Calculated properties

- fluorite-type SrCl2, (110) surface plane, film thickness 17.1 Å: DFT (PBE) electron affinity 1.14 eV
- FeNiB2 (Pmn21), (100) surface plane, film thickness 6.1 Å: PET-OMat-S (machine-learned potential) surface energy 2.80 J/m²
- Ge4Te3S (R3m): DFT (PBE) (remark: doubtful: the gap is so narrow that the bands may be inverted) mean electron effective mass 0.25 electron masses
- Li2AgPb, thin (110)-oriented layer, ≈9-Å-thick layer: DFT (PBE) density of states within about 0.2 eV of the Fermi level 0.385 states/eV per atom
- B2 HfRu (Pm-3m), (110) surface plane, film thickness 9.1 Å: DFT (PBEsol) mean distance to the nearest neighbour 2.701 Å, distance between the film's outermost nuclei 6.793 Å, shortest distance between two atoms 2.636 Å
- Ag2AlGaSe4 (I-4): MACE-MPA-0 (machine-learned potential) bulk modulus 48 GPa
- rutile SnO2 (P42/mnm): rigid-ion Morse (force field) volume 12.0 Å³ per atom [measured: volume = 11.92 Å³/atom (diffraction)]
- Cs2PtBr6, thin (110)-oriented layer, ≈8-Å-thick layer: HSE06 hybrid DFT calculated smallest direct gap 2.758 eV
- Mg3Sn, (0001) film, about 10 Å thick: DFT-LDA density of states within about 0.2 eV of the Fermi level 0.358 states/eV per atom
- SnGe3Si2N8 (Pm), neutral missing Ge atom (VGe) (site 2 of 3), 28-atom simulation cell, with respect to the elemental phases: DFT (PBEsol) formation energy 9.09 eV
- Ga4As3P (P-43m): GFN1-xTB (tight binding) transverse speed of sound in a polycrystal 2.483 km/s, elastic Debye temperature 287.4 K
- Pb2SSe (P4/nmm), (100) surface plane, film thickness 4.3 Å: WC (remark: doubtful: it includes the strain energy of another functional's geometry) surface energy 0.33 J/m²
- InAlPSb (R3m), (11-20) surface, 4.3 Å film: revPBE (remark: doubtful: it includes the strain energy of another functional's geometry) surface energy 0.21 J/m²
- Ni3Fe, thin (111)-oriented layer, ≈10-Å-thick layer: DFT (PBE) density of states within about 0.2 eV of the Fermi level 0.862 states/eV per atom, spin polarisation near the Fermi level -63.06 %, largest spin moment on one atom 2.978 μB
- HfZrC2 (P4/nmm), neutral missing C atom (VC) (next to 5 Hf and 1 Zr), 32-atom simulation cell, with respect to the elemental phases: DFT (PBEsol) formation energy 1.41 eV
- Y3InGa3AlN8 (Pm): DFT (PBE) volume 14.5 Å³ per atom